{"compound": "tetragonal PbTiO3", "space_group": "P4mm", "method": "BLYP", "remark": "it relaxed far from the starting structure", "volume [Å³ per atom]": 15, "measured": "volume 12.63 Å³/atom (diffraction)"}